Compound  Symmetry  System  Functional  Remark  Result  experiment
HgSe  P63/mmc  -  GGA-PBEsol  doubtful  lattice constant c 6.238 Å  -
Ca2CrO4  I4/mmm  non-spin-polarized  GGA-PBEsol  -  density of states within about 0.4 eV of the Fermi level 0.468 states/eV per atom; energy relative to the ferromagnetic start 240.2 meV per Cr atom  -
Fe3Sn  P63/mmc  (10-10) biaxial strain, ε_∥ = +1%, ε_⊥ = 0  r²SCAN  -  net moment 2.01 μB/atom  Fe3Sn (P63/mmc): net moment 1.7 μB/atom (at 2 K, by SQUID magnetometry, on a single crystal)
AsSc4SnTe2  P2/m  -  GGA-PBEsol  -  bulk modulus 72 GPa  -
ordered Zr0.5Hf0.5N  P3m1  -  GGA-PBEsol  -  volume 11.6 Å³/atom  -
C2FeLa  Cc  -  LDA  -  net moment 0.00 μB/atom  -
Ag2Br2CdI2  P1  -  DSH  -  theoretical band gap 4.14 eV  -
CoNb  Pm-3m  -  HSE  -  net moment 0.94 μB/atom  -
Cu2LuO2ScSe2  P4mm  ε_[110] = -1.5%, uniaxial  HSE  -  theoretical smallest direct gap 2.352 eV; median energy of the optical transitions 6.405 eV  -
Al5CoTi3W  P4mm  -  EAM (force field)  doubtful: it relaxed to a cell whose proportions differ from the given one's by over 8%  bulk modulus 87 GPa  -
cinnabar (HgS)  P3221  biaxial ε_∥ = -0.75%, (11-20) plane  HSE06+D3  doubtful: two programs disagree under rev-vdW-DF2  theoretical band gap 2.53 eV  unstrained HgS (P3121): band gap 2.1 eV (red form)
Br2GeLa2  P-3m1  shear strain of +2.25% between the [1-100] and [11-20] directions  HSE06+D3  -  theoretical smallest direct gap 0.770 eV; hole mass (harmonic mean over directions) 0.785 m_e; energy relative to the unstrained cell 1.296 meV/atom; shear stress 0.547 GPa  -
H10N2Si5Te2  C2/c  under 6 GPa pressure  r2SCAN+rVV10+SOC  -  mean electron mass 0.87 m_e  -
Pb2CdTe3  I4/mmm  -  SevenNet-0 (machine-learned potential)  -  lowest optical phonon at the zone centre (negative if imaginary) -39.42 cm⁻¹  -
AlCuW  I4mm  -  GGA-PBEsol  -  volume 13.9 Å³/atom  -
AuMnZr6  Pmmm  -  v2-sregTM  -  density of states within about 0.4 eV of the Fermi level 1.020 states/eV per atom  -
AlNiSn  F-43m  -  MACE-MPA-0 (machine-learned potential)  -  lowest optical phonon at the zone centre (negative if imaginary) 194.5 cm⁻¹  -
Au2Ba3OSr  P1  -  GGA-PBEsol  -  energy of formation -1.13 eV/atom  -
ClCoF  P21/m  collinear uudd ordering  B3PW91  -  largest spin moment on one atom 2.669 μB; energy relative to the parallel start -4.336 meV per Co atom  -
GeHfN2O  Cc  biaxial ε_∥ = -0.5%, (001) plane  r²SCAN  -  volume 16.9 Å³/atom  -
Cs3NbSe2Te2  Fmm2  -  r²SCAN  -  volume 45.7 Å³/atom  -
Al2O4Zn spinel  Fd-3m  -  r²SCAN  -  volume 9.4 Å³/atom  volume 9.46 Å³/atom (diffraction)
C2Hf2Ta  R-3m  -  r2SCAN+rVV10  -  theoretical band gap 0.00 eV  -
Br2HK  R-3m  -  HSE06+BSE  -  binding energy of the lowest direct exciton 1.204 eV; energy of the lowest bright exciton 4.421 eV; refractive index at 589 nm with excitons 1.779  -
C4Ca3Co  C2/m  -  HSE  -  density of states within about 0.2 eV of the Fermi level 0.208 states/eV per atom  -
ordered NiIr2Ga0.5Al0.5  P4/mmm  -  HSE  -  density of states within about 0.2 eV of the Fermi level 0.183 states/eV per atom; spin polarisation near the Fermi level 9.52 %; largest spin moment on one atom 1.408 μB  -
Sn3Si3N8  C2  -  MS2  doubtful: it includes the strain energy of another functional's geometry  energy of formation -0.38 eV/atom  -
CuS2Sr  P4/mmm  -  LDA  -  density of states within about 0.2 eV of the Fermi level 0.301 states/eV per atom; mean Fermi velocity 6.506 10⁵ m/s  -
SnV2  I4/mmm  -  TPSS  -  density of states within about 0.2 eV of the Fermi level 0.691 states/eV per atom; mean Fermi velocity 3.194 10⁵ m/s  -
Li2MnGeSe4  I-42m  spins up-up-down  GGA-PBEsol  -  largest spin moment on one atom 4.044 μB; energy relative to the parallel start -16.24 meV per Mn atom  -
Zr4B3C  Pm-3m  -  r²SCAN  -  density 5.933 g/cm³; mean distance to the nearest neighbour 2.428 Å; lattice constant a 4.857 Å; mean distance from the Zr site to its 6 nearest neighbours 2.428 Å  -
ClCs3O4S  P-43m  -  HSE  -  energy of formation -1.90 eV/atom  -